Simulation summary

crystal & space group & case & functional & result & lab value \\
\hline
YAlO3 & R-3, no. 148 & - & LDA & second-order elastic constant C13 113.4 GPa; second-order elastic constant C33 288.3 GPa; second-order elastic constant C44 82.35 GPa; Voigt-Reuss-Hill Poisson ratio ν_VRH 0.329; longitudinal sound velocity v_l (polycrystalline) 7.595 km/s; transverse sound velocity v_t of the polycrystalline aggregate 3.832 km/s & YAlO3 (Pnma): longitudinal speed of sound 8.13 km/s (at room temperature, from the elastic moduli and density); YAlO3 (perovskite structure, Pnma): transverse speed of sound 4.57 km/s (polycrystal) \\
Ag2CuSn & Pmn21, no. 31 & +0.8% (100) biaxial strain & GGA-PBEsol & mean density of states in a window of roughly ±0.2 eV centred on E_F 0.275 states/eV per atom; E(ε) − E(0) 0.707 meV per atom; average in-plane normal stress (+ tensile, − compressive) 0.907 GPa & - \\